Calculated properties

1. ZrTi2NiSi4 (space group #6), (001) in-plane biaxial strain of -2.4%: PET-OMat-S (machine-learned potential) cell volume per atom 15.5 A^3/atom
2. tungsten mononitride (WN) (space group #62): mBEEF cell volume per atom 9.9 A^3/atom; vs measured: WN (P-6m2): volume = 10.23 Å³/atom (diffraction)
3. fluorite-type neptunium dihydride: rVV10 (remark: not the ground state) cell volume per atom 12.4 A^3/atom
4. K7Ag5Sb4O16 (space group P2): SevenNet-l3i5 (machine-learned potential) cell volume per atom 16.3 A^3/atom
5. C3H12GaN (space group #160), at p = 2 GPa: BEEF-vdW cell volume per atom 8.9 A^3/atom; vs measured: C3H12GaN (R3m) at ambient pressure: volume = 9.78 Å³/atom (150 K, diffraction)
6. L12 Ni3Fe: EAM (force field) cell volume per atom 10.4 A^3/atom; vs measured: volume = 11.14 Å³/atom (diffraction)
7. Sn5C4O (space group Immm), +1.5% biaxial strain in the (001) plane: r²SCAN cell volume per atom 14.2 A^3/atom
8. Ni2SiO4 (space group Fd-3m), -1% uniaxial strain along [111]: r²SCAN cell volume per atom 9.3 A^3/atom; vs measured: unstrained Ni2SiO4 (Fd-3m): volume = 9.30 Å³/atom (293 K, diffraction)
9. UAgAl (space group #194): r²SCAN cell volume per atom 20.0 A^3/atom
10. SiSSe (space group #14): r2SCAN+D3(BJ) cell volume per atom 24.9 A^3/atom
11. NbW3S4Se4 (space group #44): GFN1-xTB (tight binding) cell volume per atom 17.6 A^3/atom
12. Ac2HfN2S2 (space group #139): mBEEF cell volume per atom 19.9 A^3/atom
13. manganese monoxide (MnO) (space group #8), at p = 2 GPa: r²SCAN cell volume per atom 12.7 A^3/atom; vs measured: MnO (Fm-3m) at ambient pressure: volume = 10.96 Å³/atom (diffraction)
14. Ag2CuAsS4 (space group #42): PBEsol cell volume per atom 20.4 A^3/atom
15. silicon (Si) (space group #12): Tersoff (force field) cell volume per atom 21.8 A^3/atom; vs measured: Si (Fd-3m): volume = 20.02 Å³/atom (298 K, diffraction)
16. TiCu2Ga (space group #225): r²SCAN cell volume per atom 13.3 A^3/atom